C5H6N4O4 (P21/c): theory against experiment

Volume: calculated: r2SCAN+rVV10 9.54 Å³/atom | measured: 10.26 Å³/atom (200 K, diffraction)